Compound  Symmetry  Theory  ΔE$_f$ [eV atom⁻¹]  measured
RaBe$_2$P$_2$  I4/mmm  PET-MAD-S 1.6 (machine-learned potential)  -0.8  -
chalcopyrite AgInTe$_2$  -  PBEsol  -0.2  formation enthalpy = -115.1 kJ/mol (powder, 298 K, solid-state EMF at 420-489 K)